Simulation summary

Experiment gives Ag2ZnSiS4 (monoclinic, Pc) a band gap of 3.28 eV (direct). With r²SCANh, we obtain for Ag2ZnSiS4 (space group I-4, tetragonal) a calculated E_gap of 2.80 eV.
Calculations on ZnInGeN3 (space group P21) with r2SCAN meta-GGA yield a calculated E_gap of 0.83 eV.
With HSE06 with spin-orbit coupling, we obtain for Pb9Ti5O28 (space group P-1) a calculated E_gap of 2.35 eV.
With HSE06 hybrid DFT, we obtain for Ge3N4 (space group Imma, orthorhombic) a calculated E_gap of 2.05 eV.
In experiments on Ga2O3 (R-3c), the band gap is 5.1 eV (α, corundum). With r²SCANh, we obtain for α-Ga2O3 (space group R-3c) a calculated E_gap of 4.57 eV.
Experiment gives SiAs (C2/m) a band gap of 1.45 eV (powder, diffuse reflectance). With DD-r²SCANH with spin-orbit coupling, we obtain for SiAs (space group Fd-3m) a calculated E_gap of 2.77 eV.
Experimentally, SnSe2 (P-3m1) has a band gap of 1.0 eV. Calculations on 1T-SnSe2 with HSE06 hybrid DFT yield a calculated E_gap of 1.30 eV.
Calculations on GeSi3 (space group R-3, rhombohedral) with r2SCAN meta-GGA yield a calculated E_gap of 0.00 eV.
Calculations on Li3LaAs2 (space group P-3m1) with evGW0 yield a calculated E_gap of 0.92 eV.
Calculations on HgZnSe2 (space group I-42d) with HSE06 hybrid DFT yield a calculated E_gap of 0.96 eV.
Calculations on Ca5CdNiSe7 (space group R3m, rhombohedral) with HSE06 hybrid DFT yield a calculated E_gap of 2.16 eV.
Calculations on Ta3SiBi2 (space group P4/nmm) with r²SCAN+rVV10 yield a calculated E_gap of 0.00 eV.
Calculations on Na2BeS2 (space group Ibam, orthorhombic) with HSE06 hybrid DFT yield a calculated E_gap of 4.60 eV.
Calculations on W4Tc (space group I4/m, tetragonal) with revTPSS yield a calculated E_gap of 0.00 eV.
Calculations on Zn2InAsN4 (space group I-4, tetragonal) with HSE06 hybrid DFT yield a calculated E_gap of 2.17 eV.
Calculations on Sc2TiMnRh2 (space group P-3m1, trigonal) with DFT (PBEsol) yield a calculated E_gap of 0.00 eV.
In experiments on SrGa2S4 (orthorhombic, Fddd), the band gap is 4.4 eV. With r2SCAN meta-GGA, we obtain for SrGa2S4 (space group Cccm) a calculated E_gap of 3.14 eV.
Calculations on RbK7SrMgW4ReO20(AsO4) (space group P1, triclinic) (spin-unpolarized) with HSE06 hybrid DFT yield a calculated E_gap of 4.20 eV.
With r²SCAN+rVV10, we obtain for Ge2TeS6 (space group C2, monoclinic) a calculated E_gap of 1.72 eV.
Calculations on BiPtO4 (space group C2) with r²SCAN+rVV10 yield a calculated E_gap of 0.00 eV.
With r²SCAN+rVV10, we obtain for Au4BeCd3 (space group I4/mmm) a calculated E_gap of 0.00 eV.
With r2SCAN meta-GGA, we obtain for Mn3FeGe3 (space group Cm, monoclinic) a calculated E_gap of 0.00 eV.
Calculations on K2Ba2OTe2 (space group I4/mmm, tetragonal) with GW (G₀W₀@HSE06) yield a calculated E_gap of 4.29 eV.
With HSE06 hybrid DFT, we obtain for As2O5 (space group C2/c, monoclinic) a calculated E_gap of 3.86 eV.